First-principles data

At the GGA-PBEsol level, Ti4PdAg in Cmmm shows a volume of 16 Å³/atom.

In experiments on ScP (Fm-3m), the volume is 18.74 Å³/atom (diffraction). According to r²SCAN, ScP in P63/mmc, no. 194 has a volume of 19 Å³/atom.

As measured, Ga0.2In0.8Sb (alloy, F-43m) has a band gap of 0.23 eV (polycrystal, 300 K, electrical and optical). According to HSE06, In4GaSb5 in Imm2, no. 44 has a computed band gap of 0.3 eV.

According to r²SCAN, Ga3NP2 in Imm2, no. 44 (-0.8% isotropic strain within the (001) plane) has a computed band gap of 0.7 eV.